Task: estimate the PBEsol result for the (100) surface of Co-Al compound Co2Al [Cmmm, #65] (4.0 Å film).
Answer: surface formation energy 2.39 J/m2

Task: estimate the r2SCAN result for a carbon-for-nitrogen substitution (site 3 of 7) in In3GaAl3N7 (indium gallium aluminum nitride) [R3m, #160] (1 in 21).
Answer: energy of substitution 3.83 eV

Task: estimate the PBEsol+DMFT result for the (10-10) surface of Mn-Ga compound Mn3Ga [P63/mmc, #194] (8.8 Å film) (remark: not the ground state).
Answer: largest persistent d-electron local moment in the paramagnet 2.628 Bohr magnetons and maximum equal-time d-shell moment 3.086 Bohr magnetons

Q: What does SevenNet-0 (machine-learned potential) give for Pd2NiAu [R-3m]?
A: The heat of formation is 0.04 eV per atom.

In the lab, CaAgAs (P-62m) shows a volume of 21.32 Å³/atom (diffraction).
Q: What does LDA give for CaAgAs (calcium silver arsenide) [P-62m, #189]?
A: The average volume per atom is 20.0 Å3/atom.

Task: estimate the MACE-MPA-0 (machine-learned potential) result for the (010) surface of V-Ni compound V5Ni [Cmmm, #65] (18.1 Å film).
Answer: surface formation energy 2.78 J/m2

Task: estimate the BEEF-vdW result for a neutral Cd vacancy (site 2 of 3) in Cd3HgZn3S7 [R3m] (42-atom cell, from the pure elements) (remark: doubtful: it includes the strain energy of another functional's geometry).
Answer: ΔEf 3.04 eV

Task: estimate the r2SCAN result for the (110) surface of Hf-Pd-Ag-Al compound HfPdAgAl [F-43m, #216] (9.1 Å film).
Answer: DOS near EF (about ±0.2 eV) 0.528 states/eV per atom

Task: estimate the PBEsol result for a silver-for-mercury substitution in HgZnO2 (mercury zinc oxide) [I-42d, #122] (1 in 8).
Answer: net spin magnetisation per cell 0.958 Bohr magnetons and highest spin magnetic moment among all atomic sites 0.265 Bohr magnetons

Task: estimate the PET-OMat-S (machine-learned potential) result for monoclinic CoSb2 [P21/c].
Answer: average volume per atom 20.4 Å3/atom

Task: estimate the HSE06 result for Zr2Ti5N7 (zirconium titanium nitride) [I4/mmm, #139].
Answer: DOS near EF (about ±0.4 eV) 0.315 states/eV per atom

Task: estimate the r²SCAN+SOC result for a neutral Cu-on-Ge antisite in Pt2Cu5Ge [Pbam] (32-atom cell).
Answer: DOS near EF (about ±0.4 eV) 0.283 states/eV per atom